Calculated properties

PET-MAD, Reuss's bound at 300 K, on a structure that the potential relaxed and DFT didn't run on sinoite (Si2ON2) finished: bulk modulus B = 132 GPa
r2SCAN meta-GGA run on rock-salt CaSe (Fm-3m) finished: bulk modulus B = 52 GPa [experiment: bulk modulus 52 GPa (298 K, isothermal)]
RPBE run on skutterudite RhAs3 finished: bulk modulus B = 109 GPa [experiment: bulk modulus 130 GPa (skutterudite)]
HSE06, Reuss's bound, as under hydrostatic pressure run on wolframite-type ZnWO4 finished: bulk modulus B = 141 GPa [experiment: bulk modulus 145 GPa (wolframite, powder, high-pressure x-ray diffraction)]
HSE06 hybrid DFT run on hexagonal La2O3 (P-3m1) finished: bulk modulus B = 123 GPa [experiment: bulk modulus 113 GPa (powder, high-pressure equation of state)]
r2SCAN meta-GGA run on YAlO3 (Pnma) finished: bulk modulus B = 211 GPa [experiment: bulk modulus 192 GPa]
r2SCAN0 run on NaCl-type NaI finished: bulk modulus B = 17 GPa [experiment: bulk modulus 15.1 GPa (rocksalt, 293 K)]
vdW-DF-cx run on rock-salt CeS finished: bulk modulus B = 98 GPa [experiment: bulk modulus 82 GPa]
BEEF-vdW, Reuss's bound, as under hydrostatic pressure run on BiMn2O5 (Pbam) finished: bulk modulus B = 116 GPa [experiment: bulk modulus 138 GPa (synchrotron powder XRD in diamond anvil cell)]
BEEF-vdW run on diamond (C) finished: bulk modulus B = 430 GPa [experiment: bulk modulus 443 GPa (diamond)]
SCAN run on omega-WB2 finished: bulk modulus B = 341 GPa [experiment: bulk modulus 349 GPa (powder, ultrasonic)]
HSEsol run on huntite-type GdFe3(BO3)4 finished: bulk modulus B = 192 GPa